DFT results

Task: estimate the GGA-PBEsol result for YNi3Al2 in Cmmm.
Answer: density of states within about 0.2 eV of the Fermi level 0.763 states/eV per atom, shear modulus (Hill average) 67.50 GPa, Young's modulus (Hill average) 173.9 GPa, Drude plasma energy (mean over directions) 5.042 eV, resistivity times mean free path, ρλ (mean over directions) 9.116 10⁻¹⁶ Ω m² and Poisson's ratio (Hill average) 0.288

Task: estimate the r2SCAN meta-GGA result for CoCuPd8 in Cmmm (at 3 GPa).
Answer: density of states within about 0.2 eV of the Fermi level 1.060 states/eV per atom, spin polarisation near the Fermi level -57.12 % and largest spin moment on one atom 2.377 μB

Q: What does r2SCAN meta-GGA give for Pb1 Sc1 in Cmcm?
A: The density of states within about 0.2 eV of the Fermi level is 0.576 states/eV per atom and the mean Fermi velocity is 4.497 10⁵ m/s.

Task: estimate the HSE06 hybrid DFT result for Cu1 In1 Sr1 in C2/m (on the lattice of SrAgIn).
Answer: density of states within about 0.2 eV of the Fermi level 0.366 states/eV per atom

Task: estimate the LAK result for N4 Sc4 Zr1 in I4/m.
Answer: density of states within about 0.2 eV of the Fermi level 0.321 states/eV per atom

Q: What does r²SCAN+SOC give for Mg4RhAu in P4/mmm?
A: The density of states within about 0.2 eV of the Fermi level is 0.248 states/eV per atom.

Q: What does HSE06 hybrid DFT give for BaAu2InS4 in I222?
A: The density of states within about 0.2 eV of the Fermi level is 0.268 states/eV per atom.

Task: estimate the r²SCAN+SOC result for ScNbMn2 in P4/mmm.
Answer: density of states within about 0.2 eV of the Fermi level 1.218 states/eV per atom, largest spin moment on one atom 3.359 μB and largest orbital moment on one atom, in size 0.018 μB

Q: What does r2SCAN meta-GGA give for Mo1 Ni1 Ta2 in P4/mmm?
A: The density of states within about 0.2 eV of the Fermi level is 0.866 states/eV per atom and the mean Fermi velocity is 3.410 10⁵ m/s.

Q: What does r²SCAN+SOC give for Ge1 Mn2 Pt1 in P4/mmm?
A: The density of states within about 0.2 eV of the Fermi level is 0.509 states/eV per atom, the largest spin moment on one atom is 3.880 μB and the largest orbital moment on one atom, in size is 0.013 μB.

Task: estimate the rev-vdW-DF2 result for NbRu2Al in Fm-3m (+1.5% biaxial strain in the (001) plane, other dimensions held).
Answer: density of states within about 0.2 eV of the Fermi level 0.069 states/eV per atom, energy relative to the unstrained cell 11.12 meV/atom and mean in-plane stress, positive in tension 7.850 GPa

Q: What does DFT-LDA give for Bi2 Pd1 in Fm-3m?
A: The density of states within about 0.2 eV of the Fermi level is 0.323 states/eV per atom and the mean Fermi velocity is 8.381 10⁵ m/s.

Q: What does r²SCAN+SOC give for Mg3 Sc2 in R-3m?
A: The density of states within about 0.2 eV of the Fermi level is 1.088 states/eV per atom.

Task: estimate the GAM result for Ni1 Pt1 in R-3m.
Answer: density of states within about 0.2 eV of the Fermi level 1.629 states/eV per atom, mean Fermi velocity 2.971 10⁵ m/s, spin polarisation near the Fermi level -76.93 % and largest spin moment on one atom 0.859 μB
Experimentally, Ni0.5Pt0.5 (alloy, Fm-3m) has an ordered moment of 0.28 μB (for Ni, magnetic diffuse neutron scattering).

Q: What does WC give for Al1 N1 Y3 in Pm-3m?
A: The density of states within about 0.2 eV of the Fermi level is 0.401 states/eV per atom.

Q: What does HSE06 hybrid DFT give for Mo2 W1 in Cmme?
A: The density of states within about 0.2 eV of the Fermi level is 0.390 states/eV per atom.